| crystal | space group | case | theory | work function [eV] | experimental value |
|---|---|---|---|---|---|
| HfSe | - | slab model of the (11-20) surface, roughly 9 angstroms thick | PBEsol | 3.6 | - |
| TaS2 | R-3m | sheet, 2 layers | PBE+D3(BJ) | 5.1 | TaS2 (P63/mmc): work function 5.6 eV |